Simulation summary

crystal	space group	system	method	remark	result	experimental value
Ge2STe(0 1 0) slab	Cm	6.0 Å slab	HSE03	-	computed band gap 1.1 eV	-
TlBi2 intermetallic	P6/mmm	(11-20)-oriented surface, 14.4 Å slab	PBEsol	doubtful: it includes the strain energy of another functional's geometry	surface energy 0.3 J/m²	-
MoHfSi2C4	P3m1	W_Mo, sublattice concentration 1/4	PBE	-	density of states within about 0.4 eV of the Fermi level 0.267 states/eV per atom	-
Li2AgBr3 (lithium silver bromide)	C2/m	(0 1 0)-oriented surface, 12.0 Å slab	PBE	-	mean distance to the nearest neighbour 2.627 Å; distance between the film's outermost nuclei 10.12 Å; shortest distance between two atoms 2.473 Å	-
C49-titanium disilicide(0 0 1) slab	-	7.2 Å slab	PBEsol	doubtful: it includes the strain energy of another functional's geometry	surface energy 1.9 J/m²	-
β-brass (ZnCu)	Pm-3m	-	PBE+D3	doubtful: it includes the strain energy of another functional's geometry	formation energy -0.1 eV per atom	formation enthalpy = -23.9 kJ/mol
PbCsBr2Cl	P4/mmm	-	LDA	-	volume 37 Å³ per atom	-
BiSbTe3	R3m	sheet, 3 layers	SevenNet-l3i5+D3(BJ) (machine-learned potential)	-	cleavage energy 0.4 J/m²	-
fluorite-type cobalt disilicide(1 1 1) slab	Fm-3m	18.6 Å slab	PBEsol	doubtful: it includes the strain energy of another functional's geometry	surface energy 1.8 J/m²	-
AgCoAl	I4mm	(100) surface, 7.2 Å film	PBE	-	work function 4.0 eV	-
NiClI	R3m	-	revPBE	-	largest spin moment on one atom 1.353 μB	-
TaWS4 (tantalum tungsten sulfide)	P-6m2	F_i^×, 24 atoms/cell	LDA	doubtful	density of states within about 0.4 eV of the Fermi level 0.158 states/eV per atom	-
Li4CaMgSi2 (lithium calcium magnesium silicide)	R3m	V_Mg^×, 32 atoms per supercell, pure elements as reference	PBE+D3(BJ)	doubtful: it includes the strain energy of another functional's geometry	formation energy 0.4 eV	-
Cr2Tl intermetallic	I4/mmm	(1 0 0)-oriented surface, 4.5 Å slab	vdW-DF-cx	doubtful	computed band gap 0.0 eV	-
tellurium(0001) slab	P3_121	10.0 Å slab	r2SCAN+D3(BJ)	-	computed band gap 0.0 eV	bulk Te (P3121): band gap = 0.33 eV (0 K)
titanium orthosilicate	Cmmm	-	MACE-MPA-0+D3(BJ) (machine-learned potential)	-	volume 9 Å³ per atom	-